First-principles data

We ran DFT (PBEsol) on MnFeCo3Ni3 in P-4m2 (remark: doubtful: two programs disagree under PBEsol) and found that its spin polarization ratio near the Fermi energy is -3.40 %.

When monoclinic VNb₂TaO₈ in P2/m, No. 10 (-0.5% equibiaxial strain in (100)) is calculated with DFT (PBE), the spin polarization ratio near the Fermi energy is 33.92 %.

We ran r2SCAN meta-GGA on HfTaTi2O8 in Pmmm and found that its spin polarization ratio near the Fermi energy is 52.77 % and its largest single-site spin moment (m_max) is 0.482 Bohr magnetons.

We ran DFT (PBE) on cubic Sr₂FeOsO₆ in Fm3̄m, No. 225 (-1.5% equibiaxial strain in (111)) and found that its spin polarization ratio near the Fermi energy is 31.92 % and its largest single-site spin moment (m_max) is 3.604 Bohr magnetons.

We ran DFT (PBEsol) on rhombohedral Li₈VO₆ in R3̄, No. 148 (+0.75% equibiaxial strain in (0001)) (remark: doubtful) and found that its spin polarization ratio near the Fermi energy is 99.66 %.

We ran DFT (PBEsol) on orthorhombic BaCoSO in Cmcm, No. 63 (+0.75% [010] uniaxial strain) (remark: doubtful) and found that its spin polarization ratio near the Fermi energy is -47.35 %.

We ran DFT (PBE) on tetragonal Sr₂CuWO₆ in I4/m, No. 87 (+3% [100] uniaxial strain) and found that its spin polarization ratio near the Fermi energy is -96.47 %, its largest single-site spin moment (m_max) is 0.617 Bohr magnetons and its applied uniaxial stress (σ > 0 for tension) is 3.223 GPa. In experiments on Sr2CuWO6 (I4/m), the ordered moment is 0.57 μB (for Cu, at 3 K, by neutron diffraction, on a powder).

When C15 ZrFe₂ in Fd3̄m, No. 227 is calculated with DFT (PBEsol), the spin polarization ratio near the Fermi energy is -15.31 % and the largest single-site spin moment (m_max) is 1.816 Bohr magnetons. As measured, it has an ordered moment of 2.11 μB (single crystal, for Fe, 4.2 K, polarized and unpolarized neutron diffraction).

We ran DFT (PBEsol) on cubic V₄Co₃Ni₅Sn₄ in P4̄3m, No. 215 (remark: doubtful) and found that its spin polarization ratio near the Fermi energy is 24.92 % and its largest single-site spin moment (m_max) is 0.699 Bohr magnetons.

We ran DFT (PBE) on tetragonal Sr₂Fe₂OS₂F₂ in I4/mmm, No. 139 (FM state) (remark: doubtful) and found that its spin polarization ratio near the Fermi energy is -69.88 %.

When cubic Mn₃NiN in Pm3̄m, No. 221 is calculated with DFT (PBEsol), the spin polarization ratio near the Fermi energy is 4.17 % and the largest single-site spin moment (m_max) is 1.827 Bohr magnetons.

We ran DFT (PBEsol) on orthorhombic Ni₃Fe₅ in Cmm2, No. 35 (pressure: 12 GPa) and found that its spin polarization ratio near the Fermi energy is 2.89 % and its largest single-site spin moment (m_max) is 2.365 Bohr magnetons.

We ran DFT (PBE) on orthorhombic Ce₂Al₂GeSi in Imm2, No. 44 (+2% [001] uniaxial strain) and found that its spin polarization ratio near the Fermi energy is 78.31 %, its largest single-site spin moment (m_max) is 0.715 Bohr magnetons, its strain energy is 3.178 meV/atom and its applied uniaxial stress (σ > 0 for tension) is 2.303 GPa.

We ran vdW-DF-C09 on Co3Pt2Cu3Al8 in Pmm2 (+2.4% biaxial strain in the (001) plane) (remark: doubtful: the smearing may have much effect on the result) and found that its spin polarization ratio near the Fermi energy is -1.17 % and its largest single-site spin moment (m_max) is 0.335 Bohr magnetons.

We ran DFT (PBEsol) on a sheet of VTe2 and found that its spin polarization ratio near the Fermi energy is -22.32 % and its mean in-plane stiffness (2D Young's modulus) is 49.08 N/m.

We ran DFT (PBE) on a sheet of TaVS2Se2 and found that its spin polarization ratio near the Fermi energy is 21.41 % and its largest single-site spin moment (m_max) is 1.173 Bohr magnetons.